{"compound": "NbV2RuO8", "space_group": "Cmmm", "method": "SevenNet-0 (machine-learned potential)", "volume [Å³ per atom]": 11.1}
{"compound": "cubic MoBaO3", "system": "under biaxial strain of -2% in the (110) plane", "method": "vdW-DF-C09", "volume [Å³ per atom]": 12.8}
{"compound": "GaAlN2", "space_group": "P3m1", "system": "+0.75% uniaxial strain along [0001]", "method": "DFT (PBE)", "volume [Å³ per atom]": 11.3}
{"compound": "NaCl-type SnSe", "system": "under biaxial strain of +2% in the (001) plane", "method": "DFT (PBEsol)", "volume [Å³ per atom]": 27.2, "experimental value": "unstrained SnSe (Fm-3m): volume 27.27 Å³/atom (diffraction)"}
{"compound": "Pt2Mn3Mo3", "space_group": "P-6m2", "method": "PET-MAD-S 1.6 (machine-learned potential)", "volume [Å³ per atom]": 13.8}
{"compound": "TaNbO5", "space_group": "Pm", "method": "DFT (PBEsol)", "volume [Å³ per atom]": 13.8}
{"compound": "MgZn3Cd2O6", "space_group": "Cm", "method": "SevenNet-l3i5 (machine-learned potential)", "volume [Å³ per atom]": 13.8}
{"compound": "PdSi", "space_group": "Pm-3m", "method": "PET-OMAD-S (machine-learned potential)", "volume [Å³ per atom]": 13.9, "experimental value": "PdSi (Pnma): volume 14.51 Å³/atom (diffraction)"}
{"compound": "hexagonal CdTe", "system": "under biaxial strain of +1% in the (0001) plane", "method": "revPBE", "volume [Å³ per atom]": 37.6, "experimental value": "unstrained CdTe (F-43m): volume 34.01 Å³/atom (diffraction)"}
{"compound": "Mg3CdO4", "space_group": "Pm-3m", "system": "-0.5% biaxial strain in the (111) plane", "method": "r2SCAN meta-GGA", "volume [Å³ per atom]": 10.5}
{"compound": "Al", "space_group": "Fm-3m", "method": "DFT (PBE)", "volume [Å³ per atom]": 16.5, "experimental value": "volume 16.41 Å³/atom (diffraction)"}
{"compound": "BiK3", "space_group": "Fm-3m", "system": "under 2 GPa pressure", "method": "DFT (PBE)", "volume [Å³ per atom]": 36.5, "experimental value": "BiK3 (P63/mmc) at ambient pressure: volume 45.17 Å³/atom (diffraction)"}
{"compound": "ordered Mg0.2Zn0.8S0.6Se0.4", "space_group": "R3m", "system": "under biaxial strain of -0.8% in the (0001) plane", "method": "PET-MAD-S 1.6+D3(BJ) (machine-learned potential)", "volume [Å³ per atom]": 20.9}
{"compound": "WTeMo2O12", "space_group": "Cm", "system": "under biaxial strain of -1.5% in the (001) plane", "method": "optB88-vdW", "volume [Å³ per atom]": 14.1}
{"compound": "Ni3PdGe2Si2", "space_group": "Pm", "system": "under biaxial strain of -1% in the (001) plane", "method": "MACE-MPA-0 (machine-learned potential)", "volume [Å³ per atom]": 13.4}
{"compound": "wüstite (FeO)", "system": "relaxed from the rocksalt structure", "method": "MACE-MPA-0 (machine-learned potential)", "volume [Å³ per atom]": 11.1, "experimental value": "volume 10.12 Å³/atom (298 K, diffraction)"}
{"compound": "BiCuO2", "space_group": "P4mm", "method": "MACE-MPA-0 (machine-learned potential)", "volume [Å³ per atom]": 15.4}
{"compound": "Ag3SBr", "space_group": "R3", "method": "PET-MAD-S 1.6 (machine-learned potential)", "volume [Å³ per atom]": 22.8}
{"compound": "La2Ti2O7", "space_group": "Cmc21", "system": "+3% biaxial strain in the (001) plane", "method": "r2SCAN meta-GGA", "volume [Å³ per atom]": 13.1, "experimental value": "unstrained La2Ti2O7 (P21): volume 12.65 Å³/atom (diffraction)"}
{"compound": "NiPtMn6N2", "space_group": "P4/mmm", "method": "PET-OMat-S (machine-learned potential)", "volume [Å³ per atom]": 11.8}
{"compound": "hexagonal CdSe", "method": "MACE-MPA-0 (machine-learned potential)", "volume [Å³ per atom]": 30.3, "experimental value": "volume 28.05 Å³/atom (diffraction)"}
{"compound": "ScSbSe3", "space_group": "R3m", "system": "at 8 GPa", "method": "optB88-vdW", "volume [Å³ per atom]": 22.6}
{"compound": "AlScO3", "space_group": "I4/mcm", "system": "under 4 GPa pressure", "method": "rigid-ion Morse (force field)", "volume [Å³ per atom]": 9.7, "experimental value": "AlScO3 (Pnma) at ambient pressure: volume 9.30 Å³/atom (293 K, diffraction)"}
{"compound": "Ni3Pt3Fe2", "space_group": "P-4m2", "method": "EAM (force field)", "volume [Å³ per atom]": 12.2}
{"compound": "SnZnO3", "space_group": "C2/m", "method": "MACE-MPA-0+D3(BJ) (machine-learned potential)", "volume [Å³ per atom]": 12.5}
{"compound": "L10 FeNi", "method": "DFT (PBE)", "volume [Å³ per atom]": 11.4, "experimental value": "volume 11.49 Å³/atom (diffraction)"}
{"compound": "WVN2", "space_group": "Pmm2", "system": "under uniaxial strain of -0.8% in the [001] direction", "method": "LAK", "volume [Å³ per atom]": 9.5}
{"compound": "calcite-type CdCO3", "method": "DFT (PBE)", "volume [Å³ per atom]": 12.0, "experimental value": "volume 11.39 Å³/atom (diffraction)"}
{"compound": "SnPbSTe", "space_group": "P4/mmm", "system": "under 1 GPa pressure", "method": "PW91", "volume [Å³ per atom]": 30.0}
{"compound": "In2ScN3", "space_group": "Cmc21", "system": "under uniaxial strain of -1% in the [001] direction", "method": "DFT (PBEsol)", "volume [Å³ per atom]": 15.2}
{"compound": "Ge2Ga2Te5", "space_group": "P-3m1", "system": "under biaxial strain of +3% in the (0001) plane", "method": "r2SCAN+rVV10", "volume [Å³ per atom]": 27.7}
{"compound": "SnBaO3", "space_group": "Pm-3m", "system": "under 8 GPa pressure", "method": "PET-OMAD-S+D3(BJ) (machine-learned potential)", "volume [Å³ per atom]": 13.2, "experimental value": "SnBaO3 (Pm-3m) at ambient pressure: volume 13.87 Å³/atom (diffraction)"}